DFT results

formula & space group & system & theory & remark & result & measured \\
\hline
AuSn8Sb & C222 & +4.5% biaxial strain in the (100) plane & PBE & doubtful & density of states within about 0.2 eV of the Fermi level 0.565 states/eV per atom; energy relative to the unstrained cell 19.25 meV/atom & - \\
W$_{3}$Ge$_{2}$Si$_{4}$ & C2/m & [001]–[010] shear strain: +4.5% & PBE & - & density of states within about 0.2 eV of the Fermi level 0.144 states/eV per atom & - \\
Nb2Ru3Co3 & P-4m2 & -0.5% uniaxial strain along [100] & PBEsol & - & density of states within about 0.2 eV of the Fermi level 1.087 states/eV per atom; energy relative to the unstrained cell 0.247 meV/atom; uniaxial stress, positive in tension -0.965 GPa & - \\
MgY$_{4}$ScIr$_{2}$ & R-3m & - & PBEsol & - & density of states within about 0.2 eV of the Fermi level 0.807 states/eV per atom & - \\
IrCu & R-3m & - & LAK & - & density of states within about 0.2 eV of the Fermi level 1.171 states/eV per atom; mean Fermi velocity 3.625 10⁵ m/s & - \\
Na$_{6}$CTe & R-3m & - & AM05 & - & density of states within about 0.2 eV of the Fermi level 0.361 states/eV per atom & - \\
Li3Au5 & P3m1 & - & PBEsol & - & density of states within about 0.2 eV of the Fermi level 0.328 states/eV per atom & - \\
Sn2Pb3Si3 & Pm & - & SCAN & - & density of states within about 0.2 eV of the Fermi level 0.389 states/eV per atom & - \\
Co$_{2}$NiSi$_{6}$ & P-3m1 & - & PBEsol & - & density of states within about 0.2 eV of the Fermi level 0.227 states/eV per atom & - \\
V$_{6}$PtPd & Pm-3 & (001)-plane biaxial strain: -1.5% & PBEsol & - & density of states within about 0.2 eV of the Fermi level 1.358 states/eV per atom; energy relative to the unstrained cell 8.841 meV/atom; mean in-plane stress, positive in tension -7.193 GPa & - \\
Fe$_{2}$CoNi & P-6m2 & - & SCAN & - & density of states within about 0.2 eV of the Fermi level 0.984 states/eV per atom; mean Fermi velocity 2.639 10⁵ m/s; spin polarisation near the Fermi level -73.37 %; largest spin moment on one atom 2.671 μB & - \\
Nb$_{3}$RuN$_{4}$ & P3m1 & (0001)-plane biaxial strain: -0.75% & PBE & - & density of states within about 0.2 eV of the Fermi level 0.419 states/eV per atom & - \\
InPbSi & P63/mmc & - & LAK & - & density of states within about 0.2 eV of the Fermi level 0.492 states/eV per atom & - \\
TiNbCu$_{2}$ & Pmm2 & P = 4 GPa & PBEsol & - & density of states within about 0.2 eV of the Fermi level 0.707 states/eV per atom; mean Fermi velocity 3.862 10⁵ m/s & - \\
Heusler LiNi$_{2}$Sn & - & (110)-plane biaxial strain: -1% & PBEsol+SOC & - & density of states within about 0.2 eV of the Fermi level 0.630 states/eV per atom; mean Fermi velocity 5.188 10⁵ m/s & - \\
vanadium aluminum carbide MAX phase & - & -1.2% [11-20] uniaxial strain & LDA & - & density of states within about 0.2 eV of the Fermi level 0.531 states/eV per atom; energy relative to the unstrained cell 1.766 meV/atom; uniaxial stress, positive in tension -4.043 GPa & - \\
FeIr$_{2}$Ni & P4/mmm & - & PBEsol & - & density of states within about 0.2 eV of the Fermi level 1.261 states/eV per atom; mean Fermi velocity 3.071 10⁵ m/s; spin polarisation near the Fermi level 16.37 %; largest spin moment on one atom 2.523 μB & - \\
orthorhombic Ag$_{3}$Sn & - & - & revPBE+D3(BJ) & - & density of states within about 0.2 eV of the Fermi level 0.287 states/eV per atom & - \\
indium (In) & I4$_{1}$/amd & - & PBEsol & - & density of states within about 0.2 eV of the Fermi level 0.533 states/eV per atom; mean Fermi velocity 13.12 10⁵ m/s & - \\
cobalt (Co) & Fm-3m & - & PBE & - & density of states within about 0.2 eV of the Fermi level 1.121 states/eV per atom; mean Fermi velocity 3.804 10⁵ m/s; spin polarisation near the Fermi level -73.38 %; largest spin moment on one atom 1.666 μB & Co (cubic close-packed (fcc), nanocrystalline, Fm-3m): ordered moment = 1.8 μB (film, 21.6 nm, for Co, 300 K, SQUID magnetometry) \\
CdSnO2 & P4/mmm & - & PBEsol & - & density of states within about 0.2 eV of the Fermi level 0.123 states/eV per atom; shear modulus (Hill average) 36.67 GPa; Young's modulus (Hill average) 100.1 GPa; elastic constant C11 164.0 GPa; elastic constant C12 111.9 GPa; elastic constant C13 90.47 GPa & - \\
TiSeTe & P-3m1 & (0001)-plane biaxial strain: -1% & LDA & - & density of states within about 0.2 eV of the Fermi level 0.598 states/eV per atom; energy relative to the unstrained cell 1.754 meV/atom; mean in-plane stress, positive in tension -0.988 GPa & - \\
ordered Hg$_{0.5}$Zn$_{0.5}$Te & R-3m & - & PBEsol & - & density of states within about 0.2 eV of the Fermi level 0.573 states/eV per atom; mean Fermi velocity 6.626 10⁵ m/s & - \\
ZrTaCoSi2 & I-4m2 & -3% biaxial strain in the (001) plane & WC & - & density of states within about 0.2 eV of the Fermi level 0.778 states/eV per atom; spin polarisation near the Fermi level 7.92 %; largest spin moment on one atom 1.098 μB & - \\
MnVP2 & P-3m1 & - & r2SCAN & - & density of states within about 0.2 eV of the Fermi level 0.506 states/eV per atom; mean Fermi velocity 3.086 10⁵ m/s; spin polarisation near the Fermi level -22.70 %; largest spin moment on one atom 2.529 μB & - \\
SnReSe$_{4}$ & P2/m & - & LDA & - & density of states within about 0.2 eV of the Fermi level 0.835 states/eV per atom; largest spin moment on one atom 0.026 μB & - \\
VSTe & P-3m1 & in the MoSTe lattice & PBE+D3(BJ) & - & density of states within about 0.2 eV of the Fermi level 0.501 states/eV per atom; spin polarisation near the Fermi level -27.11 %; largest spin moment on one atom 0.699 μB & - \\
AgCu$_{4}$NiSn$_{2}$ & R3m & P = 8 GPa & WC & - & density of states within about 0.2 eV of the Fermi level 0.294 states/eV per atom & - \\
Cu3SbSe4 & I-42m & +4.5% shear strain between [110] and [001] & r2SCAN & - & density of states within about 0.2 eV of the Fermi level 0.267 states/eV per atom; energy relative to the unstrained cell 4.649 meV/atom; shear stress 1.452 GPa & - \\
Ag$_{5}$CuSn$_{2}$ & Immm & (010)-plane biaxial strain: +0.8% & PBE & - & density of states within about 0.2 eV of the Fermi level 0.328 states/eV per atom; energy relative to the unstrained cell 0.548 meV/atom; mean in-plane stress, positive in tension 0.583 GPa & - \\
GeSi$_{4}$C & Imm2 & - & PW91 & - & density of states within about 0.2 eV of the Fermi level 0.041 states/eV per atom & - \\
Ta$_{3}$Ru$_{2}$ & P4/mmm & (100)-plane biaxial strain: +0.5% & PBE & - & density of states within about 0.2 eV of the Fermi level 0.957 states/eV per atom & - \\